Simulation summary

Q: What does HSE06@PBE give for RbO3Br (space group R3m, #160) ((0001) biaxial strain, ε = -1%)?
A: The calculated minimum direct energy gap is 5.197 eV.

Task: estimate the HSE06@PBE result for zinc-blende ZnS (space group F-43m) (-1% uniaxial strain along [110]).
Answer: calculated minimum direct energy gap 3.386 eV
In the lab, unstrained ZnS (sphalerite, F-43m) shows a band gap of 3.6 eV (at Γ).

Q: What does GW (G0W0 from PBE) give for zinc-blende indium phosphide ((111) biaxial strain, ε = +1%)?
A: The calculated minimum direct energy gap is 1.122 eV.
Measurements on unstrained InP (F-43m) find a band gap of 1.3 eV (300 K).

Task: estimate the HSE06@PBE result for zinc-blende ZnSe (space group F-43m) (at 2 GPa).
Answer: calculated minimum direct energy gap 2.533 eV
When ZnSe (F-43m) at ambient pressure is measured, the band gap is 2.7 eV (bulk).

Task: estimate the DFT (r2SCAN) result for TiSiC2 (space group P-4m2, #115) ((110) biaxial strain, ε = -2.4%).
Answer: calculated minimum direct energy gap 0.977 eV

Q: What does HSE06@PBE give for NaN3 (space group R-3m)?
A: The calculated minimum direct energy gap is 5.765 eV.

Task: estimate the HSE06@PBE result for potassium tetrafluoroaurate (space group I4/mcm, #140) (at the lattice parameters of KBrF4).
Answer: calculated minimum direct energy gap 4.609 eV

Task: estimate the HSE06@PBE result for magnesium oxide (space group Fm-3m, #225) ((111) biaxial strain, ε = -1%).
Answer: calculated minimum direct energy gap 6.659 eV
Experiment gives unstrained MgO (rock-salt, Fm-3m) a band gap of 7.8 eV (approximate).

Task: estimate the HSE06@PBE result for lead bromide (space group Fm-3m, #225).
Answer: calculated minimum direct energy gap 3.934 eV
When PbBr2 (Pnma) is measured, the optical gap is 3.97 eV (8 K, polarized reflectance).

Task: estimate the AM05 result for rock-salt NaCl (space group Fm-3m) (at 6 GPa).
Answer: calculated minimum direct energy gap 5.720 eV
In experiments on NaCl (NaCl type, Fm-3m) at ambient pressure, the band gap is 8.5 eV.

Q: What does DFT (PBEsol) give for calcium metagermanate (space group R-3c, #167)?
A: The calculated minimum direct energy gap is 2.862 eV.

Task: estimate the DFT (PBE) result for MgPbSe2 (space group R-3m, #166).
Answer: calculated minimum direct energy gap 0.893 eV

Q: What does DFT (PBE) give for fluorite cadmium fluoride ((001) biaxial strain, ε = +2.25%)?
A: The calculated minimum direct energy gap is 3.311 eV.
In the lab, unstrained CdF2 (Fm-3m) shows a smallest direct gap of 8.4 eV.

Q: What does GW (G0W0 from PBE) give for zinc-blende gallium arsenide ((111) biaxial strain, ε = -1.5%)?
A: The calculated minimum direct energy gap is 1.325 eV.
As measured, unstrained GaAs (zincblende, F-43m) has a band gap of 1.42 eV (300 K, spectroscopic ellipsometry).

Q: What does DFT (PBEsol) give for B3N2As (space group I-4m2, #119)?
A: The calculated minimum direct energy gap is 0.823 eV.

Task: estimate the GW (G0W0 from PBE) result for rock-salt barium selenide (-2% [111] uniaxial strain).
Answer: calculated minimum direct energy gap 3.227 eV
In the lab, unstrained BaSe (NaCl structure, Fm-3m) shows a smallest direct gap of 3.66 eV (2 K, at X).

Q: What does mBJ give for YGaN2 (space group P3m1, #156) ((11-20)-plane biaxial strain: -2.25%, cell clamped out of plane)?
A: The calculated minimum direct energy gap is 2.621 eV.

Q: What does DFT (r2SCAN) give for MgAgAs-type LuAuSn (remark: doubtful: the gap is so narrow that the bands may be crossed or inverted)?
A: The calculated minimum direct energy gap is 1.050 eV.

Q: What does GW (G0W0 from PBE) give for lithium iodide (space group Fm-3m, #225) ((001) biaxial strain, ε = -1.5%)?
A: The calculated minimum direct energy gap is 6.136 eV.
Experimentally, unstrained LiI (NaCl structure, Fm-3m) has a band gap of 6.1 eV.

Task: estimate the GW (G0W0 from PBE) result for antifluorite sodium oxide (-3% [001] uniaxial strain).
Answer: calculated minimum direct energy gap 3.744 eV

Task: estimate the DFT (PBEsol) result for BN (space group F-43m) (at 6 GPa).
Answer: calculated minimum direct energy gap 8.871 eV
In the lab, BN (hexagonal (h-BN), P63/mmc) shows a smallest direct gap of 6.4 eV (film, 300 K, photocurrent spectroscopy).

Task: estimate the HSEsol result for 3R-copper indium oxide.
Answer: calculated minimum direct energy gap 2.623 eV

Task: estimate the PBE+D3 result for cadmium chloride (space group R-3m, #166) (at 6 gigapascals).
Answer: calculated minimum direct energy gap 3.754 eV
As measured, CdCl2 (R-3m) at ambient pressure has a band gap of 6.4 eV (single crystal, near-normal-incidence reflectance).

Q: What does GW (G0W0 from PBE) give for anti-La2O3-type Mg3Sb2 (at 2 gigapascals)?
A: The calculated minimum direct energy gap is 1.721 eV.